Crystal & Symmetry & Case & expt. & Functional & Result \\
\hline
Nb3S3SeTe2 & No. 8 & - & - & HSE06+D3(BJ) & calculated E_g 0.00 eV \\
TaNbAs2P2 & P1 & - & - & SevenNet-0 (machine-learned potential) & ω_max(Γ) of the simulation cell 324.2 cm-1; excess enthalpy over a mechanical mixture of Cm TaNbAs4 and Cm TaNbP4 40.63 meV/atom \\
Ba-Ni-Cd compound BaNi2Cd & No. 166 & - & - & PBEsol & lowest ω_opt(Γ) (< 0 if imaginary) 51.28 cm-1 \\
strontium iridium germanide (SrIr2Ge2) & No. 139 & - & - & HSE06 & calculated E_g 0.00 eV \\
Y3CoAl3Sn2 & P-62m & - & - & PBEsol & electron-phonon resistivity at 300 K 29.6 micro-ohm cm \\
Mg-Pt-Ni-Al compound MgPtNiAl & No. 216 & - & - & PET-OMat-S (machine-learned potential) & volume 14.1 Å3/atom \\
BiSCl (bismuth sulfide chloride) & No. 156 & - & BiSCl (Pnma): volume 25.79 Å³/atom (diffraction) & r2SCAN+D3(BJ) & volume 28.0 Å3/atom \\
strontium zinc silicide (Sr2ZnSi) & No. 38 & - & - & PET-OMAD-S (machine-learned potential) & incompressibility 33 GPa \\
Co-Pt-Ni compound Co5PtNi2 & No. 139 & - & - & PBEsol & volume 11.1 Å3/atom \\
GaAlPSb & No. 17 & - & - & PBEsol+D3(BJ)+SOC & transverse sound velocity v_t of the polycrystalline aggregate 2.922 km/s; θ_D from elastic constants 337.9 K \\
BaMnPF & P4/nmm & - & volume 20.75 Å³/atom (293 K, diffraction) & PBEsol & volume 18.1 Å3/atom \\
Sn2SiC & No. 156 & +1% uniaxial strain parallel to [0001] & - & HSE06 & average DOS within approximately ±0.2 eV of the Fermi level 0.091 states/eV per atom; E_strained − E_unstrained 1.243 meV/atom; uniaxial tensile stress (negative in compression) 1.907 GPa \\
Zr-Co compound Zr5Co & No. 123 & - & - & EAM (force field) & C44 57.85 GPa; Poisson's ratio ν_H in the Hill approximation 0.351; v_L (polycrystal) 4.655 km/s; transverse sound velocity v_t of the polycrystalline aggregate 2.232 km/s; θ_D from elastic constants 272.0 K \\
Cs2AuBr & Cmcm & - & - & PET-MAD-S 1.6 (machine-learned potential) & incompressibility 11 GPa \\
Hf2N2S & No. 164 & at 8 gigapascals & - & OFR2 & volume 13.4 Å3/atom \\
Mg2SnSiAs4 & I-4 & - & - & r2SCAN & heat of formation -0.42 eV/atom \\